Computed values

crystal & space group & case & functional & volume [Å³/atom] & experiment \\
\hline
rhombohedral Al₃Ir & R-3m, No. 166 & -2.4% uniaxial strain along [1-100] & PET-OMAD-S (machine-learned potential) & 15 & - \\
trigonal AsGaInSb & P3m1, No. 156 & +1% biaxial strain in the (0001) plane & PET-MAD-S 1.6 (machine-learned potential) & 29 & - \\
TiMg & P-6m2 & - & PET-OMat-S (machine-learned potential) & 19 & - \\
cubic MgS₄Sc₂ & Fd-3m, No. 227 & +3% biaxial strain in the (001) plane & DFT-PBEsol & 21 & unstrained MgS4Sc2 (Fd-3m): volume = 21.43 Å³/atom (diffraction) \\
orthorhombic ordered Ta₀.₅Nb₀.₅P & Imm2, No. 44 & - & DFT-PBE & 16 & - \\
orthorhombic ordered Ge₀.₂₅Si₀.₇₅ & Cmcm, No. 63 & +4.5% uniaxial strain along [001] & GFN1-xTB (tight binding) & 23 & - \\
monoclinic MgO₃SnZn & Cm, No. 8 & at 8 GPa & DFT-PBEsol & 13 & - \\
t-O₂Zr & - & -0.5% biaxial strain in the (001) plane & SevenNet-l3i5 (machine-learned potential) & 12 & unstrained O2Zr (P42/nmc): volume = 11.16 Å³/atom (diffraction) \\
LiBiHfZrO6 & I-4 & - & RPBE & 14 & - \\
monoclinic As₃Ga₅N₂ & C2, No. 5 & - & PET-OMat-S (machine-learned potential) & 18 & - \\
monoclinic Ga₄Se₇Sn & Pc, No. 7 & +1% uniaxial strain along [001] & DFT-PBEsol & 26 & unstrained Ga4Se7Sn (Pc): volume = 26.25 Å³/atom (293 K, diffraction) \\
trigonal Se₄SnZr & P-3m1, No. 164 & -2% biaxial strain in the (0001) plane & PBE+D3(BJ) & 24 & - \\
rhombohedral C₂CdS₆Zn & R-3, No. 148 & - & PET-OMat-S (machine-learned potential) & 19 & - \\
hexagonal GaN & P6₃/mmc, No. 194 & - & DFT-r2SCAN & 10 & GaN (P63mc): volume = 11.52 Å³/atom (diffraction) \\
orthorhombic Al₃As₂InSb₂ & Amm2, No. 38 & - & DFT-PBEsol & 27 & - \\
hexagonal AgInLa₆ & P-6m2, No. 187 & - & DFT-PBEsol & 30 & - \\